Simulation summary

crystal, symmetry, case, theory, remark, result, experiment
indium(II) sulfide, P6_3/mmc, -, DFT (LDA), -, K0 35 GPa, -
FeCaCO2, P4/mmm, lattice fixed to that of SrFeCO2, DFT-PBE, -, average nearest-neighbor distance ⟨dNN⟩ 2.090 Å; mean bond length between the Ca site and its 12 nearest neighbours 2.777 Å, -
Fe5Ti3, Im-3m, ε_biax = -3% in the (001) plane, EAM (force field), -, strain energy Es 11.24 meV atom⁻¹; avg. in-plane stress (+ = tension) -4.219 GPa, -
MgZnO2, R3m, -, TPSS, -, calculated lowest direct bandgap 1.711 eV, "MgZnO2 (alloy, P63mc): band gap = 4.5 eV (film)"
YHg, Pm-3m, on the lattice of CaHg, DFT-r2SCAN, -, mean density of states in a window of roughly ±0.2 eV centred on EF 0.742 states/eV per atom; average Fermi velocity 5.047 10⁵ m/s; Hill shear modulus 28.47 GPa; Hill-averaged Young's modulus 73.77 GPa; second-order elastic constant C11 87.92 GPa; second-order elastic constant C12 46.34 GPa, -
wurtzite AlSb, P63mc, -, GW (G0W0 from PBEsol), -, calculated lowest direct bandgap 1.626 eV, "AlSb (zincblende, F-43m): smallest direct gap = 2.39 eV (0 K)"
Pb2ZrNbO6, R3m, -, MACE-MPA-0 (machine-learned potential), -, lowest zone-center optical phonon frequency (negative if imaginary) 41.73 cm-1, -
monoclinic AlGaO3, C2/m, ε_biax = -2% in the (001) plane, AM05, -, reciprocal of the direction-averaged inverse hole effective mass 2.872 m_0, -
AlSc2YN4, Cm, ε_biax = -0.75% in the (100) plane, r2SCAN+rVV10, -, reciprocal of the direction-averaged inverse hole effective mass 0.563 m_0, -
thorium titanate, C2/m, -, DFT-PBEsol, -, lowest zone-center optical phonon frequency (negative if imaginary) 107.9 cm-1, -
W2Se3S, -, "sheet, -2% biaxial strain in its plane", DFT-PBE, -, strain energy Es 12.12 meV atom⁻¹; mean in-plane 2D stress (positive = tensile) -3.255 N/m, -
AlInPAs, Pmm2, -, DFT-PBE, without LO-TO splitting, highest phonon wavenumber at q = 0 (without LO–TO splitting) 383 cm-1, -